DFT results

RhCuAl₃ [I4mm, no. 107] was studied in DFT-HSE06, where its theoretical bandgap energy equals 0.00 eV.

Hf₂ZrNbS₈ [P3m1, no. 156] (uniaxially strained by +1.6% along [11̄00]) was studied in rev-vdW-DF2, where its theoretical bandgap energy equals 0.00 eV.

Sr₂Pd₄ZnGe₃ [P4̄m2, no. 115] was studied in DFT-HSE06, where its theoretical bandgap energy equals 0.00 eV.

Within DFT-PBEsol, Fe2Pt5Ni3 [C2/m] (+2% uniaxial strain along [010]) is found to have a theoretical bandgap energy of 0.00 eV.

CuCNS [P6₃mc, no. 186] (uniaxially strained by -1.5% along [112̄0]) was studied in DFT-HSE06, where its theoretical bandgap energy equals 3.45 eV. As measured, unstrained CuCNS (P63mc) has a band gap of 3.6 eV.

Within SCAN+rVV10, HgZn3Se4 [P-4m2] is found to have a theoretical bandgap energy of 0.87 eV.

Within evGW0@r2SCAN, SnPt₂S₃Se₃ [P3m1, no. 156] ((0001)-plane biaxial strain: -2.4%, cell clamped out of plane) is found to have a theoretical bandgap energy of 1.33 eV.

SrLaBiZrO6 [R3] was studied in BLYP, where its theoretical bandgap energy equals 3.39 eV.